DFT results

[LAK] seligmannite (CuPbAsS₃): cell length a = 7.743 Å, lattice parameter b = 8.400 Å, unit-cell parameter c = 9.211 Å; vs experiment: a = 7.634, b = 8.076, c = 8.737 Å (diffraction, on the paper's own axes)
[RPBE] orthorhombic SnCd₂O₄: cell length a = 5.703 Å, lattice parameter b = 10.241 Å, unit-cell parameter c = 3.270 Å; vs experiment: a = 5.546, b = 9.888, c = 3.193 Å (diffraction, on the paper's own axes)